First-principles data

formula  space group  case  experiment  method  formation enthalpy [eV per atom]
iridium copper boride IrCuB  Fdd2, orthorhombic  -  -  r²SCAN  -0.21
lanthanum tin sulfide La2SnS5  Pbam, orthorhombic  -  -  r2SCAN+rVV10  -1.82
La-Pt-In compound LaPtIn  P-62m, hexagonal  -  -  r²SCAN  -1.11
zirconium titanium nitride ZrTi2N  C2/m, monoclinic  -  -  r²SCAN  -1.04
O1 S2 Sb2  P4/nmm, tetragonal  -  -  HSE06+D3  -0.58
sodium terbium selenide NaTb3Se4  Pm-3m, cubic  -  -  r2SCAN+rVV10  -2.04
B1 Ge6 Nb10  P-31m, trigonal  -  -  r²SCAN  -0.62
Cl3 Mo1 N1  P-1, triclinic  -  -  r²SCAN  -0.86
Pr-Ni-Zn compound Pr2NiZn  P21/m, monoclinic  -  -  r²SCAN  -0.26
BaGa2As2O7  R32  -  -  HSE  -1.93
Li3Pt  Fm-3m  -  -  r²SCAN  -0.42
Er2Ni21B6  Fm-3m  -  -  r²SCAN  -0.34
As1 Bi1 Ni1 O5  P-1, triclinic  -  -  r2SCAN+U  -1.47
Ag1 In2 Sb1 Te2  Cm, monoclinic  -  -  r2SCAN+rVV10  -0.27
Bi2 Ca3 Ge3 O12  P21/m, monoclinic  -  -  HSE  -2.05
sodium scandium selenide NaSc3Se4  P63/mmc, hexagonal  -  -  r2SCAN+rVV10  -1.83
Ag2GaTe3  Cc  -  -  r²SCAN  -0.21
Sr4In2N  I41/amd  -  -  r²SCAN  -0.65
Zr-Tc-Tl compound Zr2TcTl  P4/mmm, tetragonal  -  -  r²SCAN  -0.32
Cu2ZnSnS4  Pmn21  -  Cu2ZnSnS4 (I-4): formation enthalpy = -467.6 kJ/mol  r2SCAN+rVV10  -0.57
LiBa4B3N6  Im-3m  -  -  r²SCAN  -1.17
platinum palladium silicide Pt2PdSi  Pnma, orthorhombic  -  -  r²SCAN  -0.57
α-NbPd3  -  -  -  DFT-LDA  -0.49
neodymium gallium antimonide NdGaSb2  I-42d, tetragonal  -  -  r2SCAN+rVV10  -0.78
InMo3Se3  P63/m  -  -  r2SCAN+rVV10  -0.50
Cr1 K3 O8  I-42m, tetragonal  -  -  HSE  -1.09
manganese aluminum silicide MnAl2Si  P21/c, monoclinic  -  -  r²SCAN  -0.16
body-centered cubic La  -  spin-unpolarized  -  r²SCAN  0.12
Li-Eu-Hg compound LiEu2Hg  P4/mmm, tetragonal  -  -  r2SCAN+rVV10  -0.32
LaAg  Pnma  -  -  r²SCAN  -0.27
calcium aluminum antimonide Ca5Al2Sb6  Pbam, orthorhombic  -  -  r²SCAN  -0.95
Al15 O48 Si1 Y16  P-1, triclinic  -  -  r2SCAN0  -3.64